Calculations on Hf2ScNaO6 in I-42m (at 8 GPa) with DFT (PBE) yield a cell length a of 5.445 Å, a unit-cell edge length c of 8.183 Å, a density of 7.132 g/cc, a mean distance to the closest neighbouring atom of 2.126 Å, a minimum first-shell distance around Sc of 2.121 Å and a first-shell Sc bond distance (max.) of 2.121 Å. Calculations on Ca3SiS in P3m1 (at 2 GPa) with DFT (PBEsol) (remark: doubtful) yield a unit-cell edge length c of 7.156 Å. With DFT (PBEsol), we obtain for ordered LiTa0.5Nb0.5O3 in R-3 (-1.5% (0001) biaxial strain) a cell volume per atom of 10.4 A^3/atom. Calculations on ordered W0.5Mo0.5O3 in Amm2 (+1.5% (001) biaxial strain) with rev-vdW-DF2 yield a first-shell W bond distance (max.) of 1.966 Å and a strain perpendicular to the (001) plane of -1.809 %. Calculations on strontium zirconium trioxide (SrZrO3) in Pm-3m (at 5 GPa) with DFT (PBEsol) (remark: without LO-TO splitting) yield a highest phonon wavenumber at q = 0 (without LO–TO splitting) of 598 cm-1. With DFT (PBEsol), we obtain for Ga5InN6 in Cm (uniaxially strained by +3% along [100]) a cell length a of 12.31 Å, a length of lattice vector b of 3.216 Å, a unit-cell edge length c of 7.644 Å, a density of 6.229 g/cc, a mean distance to the closest neighbouring atom of 1.966 Å and a minimum first-shell distance around Ga of 1.937 Å. Calculations on NiPtIr6 in P-6m2 with DFT-LDA (remark: doubtful: it includes the strain energy of another functional's geometry) yield a formation energy from the elements of 0.17 eV per atom. With optB88-vdW, we obtain for a sheet of NiPS3 (+4.5% biaxial strain in its plane) (remark: doubtful) a calculated E_gap of 0.00 eV. Calculations on Co2BeO3 in Imm2 (-1% (001) biaxial strain) with DFT (PBE) yield a largest atomic spin magnetic moment of 2.208 μ_B, a ΔE vs. the undeformed cell of 1.003 meV per atom and a half-trace of the in-plane stress tensor (compression negative) of -1.444 GPa. With MACE-MPA-0+D3(BJ) (machine-learned potential), we obtain for SeBr in Aea2 (remark: doubtful: it relaxed to a cell whose proportions differ from the given one's by over 8%) a cell volume per atom of 31.4 A^3/atom. As measured, SeBr (Aea2) has a volume of 31.48 Å³/atom (diffraction). Calculations on Ru2TaTi in P4/mmm with DFT (PBEsol) yield a cell length a of 3.068 Å, a unit-cell edge length c of 6.280 Å, a density of 12.11 g/cc, a mean distance to the closest neighbouring atom of 2.660 Å, a minimum first-shell distance around Ru of 2.642 Å and a first-shell Ru bond distance (max.) of 3.263 Å. Calculations on Ga2AsBi in P-4m2 (-2.25% (110) biaxial strain) with DFT (PBE) yield a cell volume per atom of 27.7 A^3/atom.